Simulation summary

According to GGA-PBEsol, Mn₃FeCo₁₂ (Im3̄m) (on the lattice of Mn3FeIr12) has a spin polarisation in the vicinity of the Fermi level of -69.09 %. At the r²SCAN level, CoNi₅Cu₄ (P4/mmm) (-2.4% uniaxial strain along [100], other dimensions held) (remark: doubtful) shows a spin polarisation in the vicinity of the Fermi level of -47.88 %. At the r²SCAN+D3(BJ) level, VNb₂WSe₈ (Pmm2) (remark: doubtful) shows a spin polarisation in the vicinity of the Fermi level of -18.19 %. At the r²SCAN+D3(BJ) level, NiNO₂F₆ (Cmmm) shows a spin polarisation in the vicinity of the Fermi level of -96.36 % and a largest local spin magnetic moment μ_spin of 0.280 μB. According to GGA-PBEsol, Sr₃MnN₃ (P6₃/m) (+1% biaxial strain in the (0001) plane, other dimensions held) (remark: doubtful) has a spin polarisation in the vicinity of the Fermi level of 54.82 %. According to GGA-PBEsol, MnFe6Ge (P-6m2) (+1.2% uniaxial strain along [11-20]) (remark: doubtful) has a spin polarisation in the vicinity of the Fermi level of 6.39 %, a largest local spin magnetic moment μ_spin of 2.446 μB, a strain energy per atom of 1.201 meV atom⁻¹ and a uniaxial stress (+ tensile, − compressive) of 2.854 GPa. Experiment gives Pb4Fe3O8Cl (P4/mmm) an ordered moment of 3.94 μB (for Fe, at 10 K, by neutron diffraction, on a powder). According to WC, Pb4Fe3O8Cl (P4/mmm) has a spin polarisation in the vicinity of the Fermi level of -43.05 % and a largest local spin magnetic moment μ_spin of 3.810 μB. At the GGA-PBEsol level, MnPt₄Co₅ (P4/m) shows a spin polarisation in the vicinity of the Fermi level of -51.25 %. At the r²SCAN level, NbCu₇ (Fm3̄m) (+1.6% biaxial strain in the (001) plane) shows a spin polarisation in the vicinity of the Fermi level of 35.95 %. According to r²SCAN+D3(BJ), TiAlBr6 (R-3) has a spin polarisation in the vicinity of the Fermi level of 100 % and a largest local spin magnetic moment μ_spin of 0.925 μB. According to GGA-PBEsol, cubic perovskite CaVO₃ (on the lattice of SrVO3) (remark: doubtful: the k-mesh, or the interpolation on it, may be too coarse) has a spin polarisation in the vicinity of the Fermi level of 11.46 % and a largest local spin magnetic moment μ_spin of 0.235 μB. At the HSE level, La2Ni3MnGe4 (P-4m2) (remark: doubtful) shows a spin polarisation in the vicinity of the Fermi level of -5.55 %. At the optB88-vdW level, Mn₆NiBi₂ (P6̄2m) (-2% biaxial strain in the (10-10) plane) (remark: doubtful) shows a spin polarisation in the vicinity of the Fermi level of 28.54 %. At the rev-vdW-DF2 level, V₂Sn₃S₆Se₄ (P3m1) (+3% uniaxial strain along [11-20]) shows a spin polarisation in the vicinity of the Fermi level of 68.12 %, a largest local spin magnetic moment μ_spin of 1.243 μB, a strain energy per atom of 5.105 meV atom⁻¹ and a uniaxial stress (+ tensile, − compressive) of 2.354 GPa. At the r²SCAN level, ErZrBi (P4/nmm) (at 1.5 GPa) shows a spin polarisation in the vicinity of the Fermi level of -67.74 % and a largest local spin magnetic moment μ_spin of 2.531 μB. At the GGA-PBEsol level, Yb₂Eu₂Bi₂O (I4/mmm) (+4.5% biaxial strain in the (001) plane) (remark: 4f moments left out) shows a spin polarisation in the vicinity of the Fermi level of 98.27 %, a largest local spin magnetic moment μ_spin of 6.626 μB, a strain energy per atom of 35.16 meV atom⁻¹ and a mean in-plane stress σ∥ (positive = tensile) of 4.565 GPa.